Calculated properties

compound, space group, case, observed, method, cell volume per atom [Å^3/atom]
tetragonal lithium indium oxide, -, under biaxial strain of -1.2% in the (001) plane, -, PET-OMat-S (machine-learned potential), 11.3
monoclinic niobium titanium tungsten silicide NbTiWSi6, "P2, #3", -, -, PBEsol, 13.8
HfZr, P-6m2, +1% biaxial strain in the (0001) plane, -, revPBE, 23.7
FeAs2, Pnnm, -, volume = 15.24 Å³/atom (diffraction), vdW-DF-cx+U, 14.9
Zr2Si3C3Sn2, P3m1, at 6 GPa, -, r2SCAN, 15.8
monoclinic Sn2CGe, "Pm, #6", external pressure of 12 GPa, -, optB88-vdW, 18.0
SbFeNi2O6, R3, -, -, PBE, 10.4
rhombohedral silver copper oxide Ag2CuO2, "R-3m, #166", -, -, RPBE, 13.1
trigonal ordered Cd0.25Zn0.75S0.5Se0.5, "P3m1, #156", -, -, PET-OMAD-S (machine-learned potential), 22.1
ScGaN2, R-3m, -1.5% uniaxial strain along [0001], -, PBE, 10.5
cubic boron arsenide, -, -, volume = 13.63 Å³/atom (diffraction), PET-OMat-S (machine-learned potential), 14.0
orthorhombic copper tin oxide CuSn3O4, "Pmm2, #25", -, -, PBE+D3, 17.7
CuAu-I ordered In0.5Ga0.5As, -, external pressure of 3 GPa, -, LDA, 23.8
monoclinic ordered GaP0.5As0.5, "Cm, #8", -, -, PET-OMat-S (machine-learned potential), 22.3
gallium antimonide (GaSb), -, under biaxial strain of +3% in the (001) plane, -, PBEsol, 29.4
Mg2BiCl, R3m, -, -, MACE-MPA-0 (machine-learned potential), 28.0
trigonal Ga5InAs5Sb, "P3m1, #156", under biaxial strain of -1.2% in the (0001) plane, -, SevenNet-l3i5 (machine-learned potential), 25.4
Pt2Si, I4/mmm, -, volume = 15.49 Å³/atom (diffraction), PBEsol, 15.3
hexagonal close-packed rhenium, -, -, volume = 14.71 Å³/atom (diffraction), PET-OMAD-S (machine-learned potential), 14.6
rhombohedral titanium iron oxide TiFe3O6, "R3, #146", under biaxial strain of -1% in the (0001) plane, -, SevenNet-0 (machine-learned potential), 10.6
cubic ruthenium silver oxide RuAgO3, "Fd-3m, #227", -, -, LDA, 12.1
Sr3Co2O5Cl2, I4/mmm, -2% biaxial strain in the (001) plane, unstrained Sr3Co2O5Cl2 (I4/mmm): volume = 15.33 Å³/atom (diffraction), PBEsol, 14.4
Ta3S2, Aem2, +1.5% biaxial strain in the (100) plane, unstrained Ta3S2 (Aem2): volume = 18.05 Å³/atom (diffraction), CHGNet 0.3.0 (machine-learned potential), 18.8
GeSb2S4, R3m, -0.8% biaxial strain in the (0001) plane, -, LDA, 21.4